Calculated properties

With PET-OMat-S (machine-learned potential), we obtain for ordered GaAs0.5Sb0.5 (Cm) (uniaxial strain ε = +3% along [100]) a volume of 27.3 Å³ per atom.
Calculations on marcasite-type FeSe2 (Pnnm) (biaxial ε∥ = +1%, (010) plane) with DFT (r2SCAN) yield a volume of 16.7 Å³ per atom. In experiments on unstrained FeSe2 (Pnnm), the volume is 16.58 Å³/atom (diffraction).
Calculations on Ag2Sb (Fm-3m) with LAK yield a volume of 25.6 Å³ per atom.
With AM05, we obtain for ZrAgAu (I4mm) a volume of 18.2 Å³ per atom.
With MACE-MPA-0 (machine-learned potential), we obtain for pyrite-type PbO2 (Pa-3) a volume of 13.6 Å³ per atom. Experiment gives PbO2 (P42/mnm) a volume of 13.88 Å³/atom (diffraction).
With DFT-PBEsol, we obtain for Zr4InSiC2 (P-6m2) a volume of 16.9 Å³ per atom.
Calculations on BaSc2O2 (I4/mmm) with DFT-PBEsol yield a volume of 23.6 Å³ per atom.
With DFT (r2SCAN), we obtain for KNaTeBr2Cl4 (C2) a volume of 32.9 Å³ per atom.